Crystal; Space group; System; expt.; Theory; Remark; Maximum zone-center phonon frequency (no LO-TO splitting) [1/cm]
β1-Cu3Al; Fm-3m, cubic; uniaxial [001] strain of +1%; -; EAM (force field); without LO-TO splitting; 268
Be5Zr; P6/mmm, hexagonal; -; -; r²SCAN; without LO-TO splitting; 706
Ti4C2PS; P-6m2, hexagonal; -; -; GGA-PBEsol; without LO-TO splitting; 608
Sn3Se4Te2; P-3m1, trigonal; -; -; rVV10; without LO-TO splitting; 208
ordered AlP0.625Sb0.375; Pm, monoclinic; cell parameters taken from Ga8P5Sb3; -; GGA-PBEsol; without LO-TO splitting; 447
K5AuO2S; P4/mmm, tetragonal; -; -; r²SCAN; without LO-TO splitting; 614
B3GaP4; P3m1, trigonal; -; -; r²SCAN; without LO-TO splitting; 766
BaCdBiF; P4/nmm, tetragonal; -; -; PET-MAD-S 1.6 (machine-learned potential); without LO-TO splitting; 213
CdAs2; I4122; -2.25% uniaxial strain along [110]; -; r²SCAN; without LO-TO splitting; 257
ScIrCoGa; F-43m, cubic; -; -; HSE; without LO-TO splitting; 302
NbCo3Si4; R3, rhombohedral; -; -; MACE-MPA-0 (machine-learned potential); without LO-TO splitting; 421
2H-WSe2; -; shear strain of +1.5% between the [11-20] and [0001] directions; unstrained WSe2 (P63/mmc): highest zone-centre phonon = 310 cm⁻¹ (resonant Raman scattering); HSE06+D3; without LO-TO splitting; 323
CuIn2AsTe2; I-4m2, tetragonal; -; -; BEEF-vdW; without LO-TO splitting; 193
ordered Sn1.25Si0.75Pb; P3m1, trigonal; -; -; r²SCAN; without LO-TO splitting; 318
Cd6S5Se; P3m1, trigonal; -; -; Stillinger-Weber (force field); without LO-TO splitting; 379
RbNa2BN2; I4/mmm, tetragonal; -; -; LDA; without LO-TO splitting; 1702